First-principles data

compound  symmetry  system  theory  remark  result  expt.
Rh2CuSi  #225  Pd_Rh defect, on 1 of 16 sublattice sites  r²SCAN  -  lattice constant a 5.846 Å; mean distance from the doped site to its 8 nearest neighbours 2.557 Å; change in volume per atom 0.326 %  -
In2PSb  P1  S substituting for Sb (site 2 of 2), 1 in 9  r²SCAN  -  lattice constant a 6.214 Å; lattice constant b 7.562 Å; lattice constant c 8.806 Å; mean distance from the doped site to its 4 nearest neighbours 2.701 Å; change in volume per atom -0.641 %  -
scheelite-type yttrium orthovanadate  #88  In_V defect, on 1 of 4 sublattice sites  r²SCAN  -  lattice constant a 5.147 Å; lattice constant c 11.22 Å; mean distance from the doped site to its 4 nearest neighbours 2.059 Å; change in volume per atom 4.660 %  -
epsilon-iron monosilicide  #198  Ru_Si defect, on 1 of 16 sublattice sites  r²SCAN  doubtful: the cells may be in different spin or electronic states, so their differences needn't come from the stated change  lattice constant a 4.478 Å; mean distance from the doped site to its 13 nearest neighbours 2.586 Å; change in volume per atom 5.161 %  -
WAlO4  Cmmm  -  r²SCAN  -  lattice constant a 6.333 Å; lattice constant b 6.636 Å; lattice constant c 2.827 Å  -
Pm2O3  P-3m1  -  r²SCAN  -  lattice constant a 3.806 Å; lattice constant c 5.975 Å  a = 3.802, c = 5.954 Å (X-ray diffraction)
scheelite-type rubidium perrhenate  -  W_Re defect, on 1 of 8 sublattice sites  r²SCAN  -  lattice constant a 5.900 Å; lattice constant c 12.96 Å; mean distance from the doped site to its 4 nearest neighbours 1.783 Å; change in volume per atom 0.111 %  -
hexagonal YGaO3  #185  Se_Ga defect, on 1 of 6 sublattice sites  HSE06  -  lattice constant a 6.152 Å; lattice constant c 11.55 Å; mean distance from the doped site to its 5 nearest neighbours 2.206 Å; change in volume per atom 3.107 %  -
WCo3Al2  P4/mmm  -  PBEsol  -  lattice constant a 2.738 Å; lattice constant c 9.357 Å; density 9.818 g/cm³; mean distance to the nearest neighbour 2.458 Å; shortest distance between two atoms 2.424 Å  -
thortveitite-type scandium pyrogermanate  -  S_O defect (site 2 of 3), on 1 of 21 sublattice sites  HSE06  -  lattice constant a 6.461 Å; lattice constant b 8.824 Å; lattice constant c 4.993 Å; mean distance from the doped site to its nearest neighbour 2.107 Å; change in volume per atom 2.056 %  -
silver (Ag)  #225  Fe_Ag defect, on 1 of 27 sublattice sites  PBEsol  -  lattice constant a 4.041 Å; mean distance from the doped site to its 12 nearest neighbours 2.828 Å; change in volume per atom -0.876 %  -
CaCu7O12  Im-3  -  r²SCAN  -  lattice constant a 7.208 Å  -
Ru4Rh5  #139  -  r²SCAN  -  lattice constant a 8.048 Å; lattice constant c 3.788 Å  -
LaNiO3  Imma  Mg substituting for Ni, 1 in 8  r²SCAN  -  lattice constant a 5.397 Å; lattice constant b 7.642 Å; lattice constant c 5.487 Å; mean distance from the doped site to its 6 nearest neighbours 2.016 Å; change in volume per atom 0.439 %  -
Hf2Ta2WC5  #166  vanadium replacing W, on 1 of 4 sublattice sites  r²SCAN  -  lattice constant a 3.190 Å; lattice constant c 38.79 Å; mean distance from the doped site to its 6 nearest neighbours 2.186 Å; change in volume per atom -0.484 %  -
CaPd2GeSi  #107  -  r²SCAN  -  lattice constant a 4.235 Å; lattice constant c 10.04 Å  -
Ti3V3C5N  #123  -  r²SCAN  doubtful: the cells may be in different spin or electronic states, so their differences needn't come from the stated change  lattice constant a 2.993 Å; lattice constant c 12.63 Å  -
Ba2LaRuO6  #2  Mg_La defect, on 1 of 4 sublattice sites  PBEsol  not the ground state  lattice constant a 5.933 Å; lattice constant b 5.942 Å; lattice constant c 5.929 Å; mean distance from the doped site to its 6 nearest neighbours 2.180 Å; change in volume per atom -2.981 %  -
ZrCuGeAs  #129  Si_Ge defect, with 25% silicon  r²SCAN  -  lattice constant a 3.694 Å; lattice constant c 9.694 Å; mean distance from the doped site to its 8 nearest neighbours 2.729 Å; change in volume per atom -0.684 %  -
InGa2AsSb2  #6  Si_As defect (next to 4 Ga), on 1 of 4 sublattice sites  r²SCAN  -  lattice constant a 7.525 Å; lattice constant b 4.269 Å; lattice constant c 10.66 Å; mean distance from the doped site to its 4 nearest neighbours 2.436 Å; change in volume per atom -0.794 %  -
PdAu2Sn3  R-3c  Ni substituting for Pd, 1 in 4  r²SCAN  -  lattice constant a 7.333 Å; lattice constant c 16.70 Å; mean distance from the doped site to its 8 nearest neighbours 2.709 Å; change in volume per atom -1.185 %  -
Ga7N2P3As2  P1  -  r²SCAN  -  lattice constant a 3.713 Å; lattice constant b 6.424 Å; lattice constant c 11.04 Å  -
MgCd2Zn3Te6  #6  Ga_Zn defect (site 3 of 3), on 1 of 12 sublattice sites  r²SCAN  -  lattice constant a 7.782 Å; lattice constant b 4.475 Å; lattice constant c 10.98 Å; mean distance from the doped site to its 4 nearest neighbours 2.811 Å; change in volume per atom 0.862 %  -
Al2B5N5As2  #160  -  r2SCAN+rVV10  -  lattice constant a 2.791 Å; lattice constant c 59.14 Å  -